Computed values

O6Pb2TiZr (R3m, #160) by HSE06 => computed bandgap energy 3.9 eV
OSr (P63/mmc, #194) by HSE06 => computed bandgap energy 4.7 eV; vs experiment: OSr (Fm-3m): band gap 5.8 eV
BIr3Ru (P3m1, #156) by PBEsol => computed bandgap energy 0.0 eV
La2CuTaN4 (P4/mmm) by r2SCAN => computed bandgap energy 0.1 eV
CaCd2P2 (P-3m1, #164) by DD-r2SCANH with spin-orbit coupling => computed bandgap energy 1.8 eV; vs experiment: band gap 1.58 eV (powder, photoluminescence)
gamma-N4Sn3 by HSE06 => computed bandgap energy 1.8 eV; vs experiment: band gap 1.6 eV (powder, soft X-ray absorption and emission spectroscopy)
ILuTe (P3m1, #156) by r2SCAN+rVV10 => computed bandgap energy 2.1 eV
Li4CaN3H3 (Imm2) by HSE06 => computed bandgap energy 3.7 eV